DFT results

With r2SCAN meta-GGA, we obtain for Cs3Cu2I5 [Pnma] an energy required to separate the solid into free neutral atoms of 2.78 eV atom⁻¹.
With revPBE, we obtain for LiF [#225] an average volume per atom of 8.9 Å3/atom. Measurements on it find a volume of 8.17 Å³/atom (diffraction).
With HSE06+D3, we obtain for cubic Sc2O3 a calculated smallest direct gap of 5.75 eV. Experiment gives it a band gap of 5.7 eV.
With vdW-DF3-opt2, we obtain for D024 TiNi3 a G_iso of 103 GPa, an E_iso of 264 GPa, a polycrystalline Poisson's ratio ν of 0.285, an elastic modulus C11 of 353 GPa, an elastic modulus C12 of 140 GPa and an elastic modulus C13 of 119 GPa.
With PBE0, we obtain for rhombohedral LaAlO3 [R-3c] an average volume per atom of 10.8 Å3/atom. Measurements on LaAlO3 (R-3c) find a volume of 11.05 Å³/atom (diffraction).
With DFT (PBEsol), we obtain for Cs2ZnGe3Se8 [#19] a formation enthalpy of -0.63 eV atom⁻¹.
With optB88-vdW, we obtain for γ-TiAl an average volume per atom of 16.1 Å3/atom.
Calculations on rock-salt TmAs [Fm-3m] with AM05 yield a unit-cell edge length a of 5.657 Å. Experiment gives it a = 5.719 Å (NaCl structure).